First-principles data

HSE06@PBE run on YTeCl (P6₃mc, No. 186) finished: calculated direct band gap = 3.103 eV
LDA run on half-Heusler titanium nickel stannide finished: calculated direct band gap = 1.186 eV
HSE06 run on wurtzite lithium iodide(10-10), 4.0 Å film finished: calculated direct band gap = 5.703 eV; vs experiment: LiI (P63mc): optical gap 6.12 eV (film, exciton spectrum)
r²SCAN run on BaSrCl4 (P4/mmm), (101) surface, 16.3 Å film finished: calculated direct band gap = 5.730 eV
r²SCAN+D4 run on Mg3ZnO4 (R-3m), (11-20) surface, 6.0 Å film finished: calculated direct band gap = 1.945 eV
LDA run on rock salt stannous selenide(110) (Fm-3m, No. 225), 8.4 Å film finished: calculated direct band gap = 0.669 eV; vs experiment: bulk SnSe (Pnma): smallest direct gap 1.3 eV (bulk)
HSE06@PBE run on ZnF₂ (zinc(II) fluoride), (001) surface slab, about 8 Å thick, with Hg for the outermost Zn finished: calculated direct band gap = 4.662 eV
PBE0@PBE run on NaYS₂ (sodium yttrium sulfide) (R-3m, No. 166), (11-20)-oriented surface, 8.0 Å film finished: calculated direct band gap = 4.366 eV
PBE run on YScN₂(100) (P4/nmm, No. 129), 10.1 Å film finished: calculated direct band gap = 0.743 eV
HSE06 run on scrutinyite (plumbic oxide), (100)-oriented surface, 7.6 Å film finished: calculated direct band gap = 1.342 eV
r²SCAN+rVV10 run on 2H-WSSe (P6₃mc, No. 186) finished: calculated direct band gap = 1.844 eV; vs experiment: WSSe (alloy, P63/mmc): optical gap 1.77 eV (1 layer, micro-photoluminescence peak)
PW91 run on CsRbCl₂(10-10) (P-3m1, No. 164), 16.0 Å film finished: calculated direct band gap = 4.556 eV
PBE0@PBE run on MgWO₄ (magnesium wolframate) (I4₁/amd, No. 141), (110)-oriented surface, 4.8 Å film finished: calculated direct band gap = 5.965 eV; vs experiment: bulk MgWO4 (wolframite, monoclinic, P2/c): band gap 4.06 eV
LDA run on PbSnS₂(110) (Pmc2₁, No. 26), 14.8 Å film finished: calculated direct band gap = 1.140 eV
r²SCAN+rVV10 run on CuPt-ordered GaAlAs₂(11-20), 8.0 Å film finished: calculated direct band gap = 1.831 eV
PBE run on InSc₂BN₄(010) (Cm, No. 8), 8.6 Å film (remark: doubtful: the cells may differ in a second way, such as a distortion that only some of them made, so their differences needn't come from the stated change) finished: calculated direct band gap = 1.528 eV
PBEsol run on ZnSnSb₂ (zinc tin antimonide) (R3m, No. 160), (11-20)-oriented surface, 4.4 Å film finished: calculated direct band gap = 0.805 eV; vs experiment: bulk ZnSnSb2 (I-42d): band gap 0.4 eV
PBE0@PBE run on Mg₃SSeTe(11-20) (P3m1, No. 156), 4.3 Å film finished: calculated direct band gap = 4.612 eV
LDA run on BaSrF₄(11-20) (R-3m, No. 166), 6.4 Å film (remark: doubtful) finished: calculated direct band gap = 6.132 eV
LDA run on InGaP₂(100) (Pmn2₁, No. 31), 4.0 Å film finished: calculated direct band gap = 1.906 eV; vs experiment: bulk Ga0.5In0.5P (alloy, F-43m): band gap 1.9 eV (298 K, direct, random alloy (disordered Ga/In))
LDA run on LiBiCl₄ (C2/m, No. 12), isolated sheet, 1 layer finished: calculated direct band gap = 3.052 eV
HSE06@PBE run on GeSiO₄(110) (I4₁md, No. 109), 4.3 Å film finished: calculated direct band gap = 4.999 eV
PBE0@PBE run on CaCd₂P₂(11-20) (P-3m1, No. 164), 4.3 Å film finished: calculated direct band gap = 2.433 eV; vs experiment: bulk CaCd2P2 (P-3m1): band gap 1.58 eV (powder, photoluminescence)
HSE06@PBE run on Ga₃Te₂Se (Cm, No. 8) finished: calculated direct band gap = 1.264 eV; vs experiment: Ga3Te2Se (alloy, C2/m): band gap 1.78 eV (nanostructure, room-temperature photoluminescence)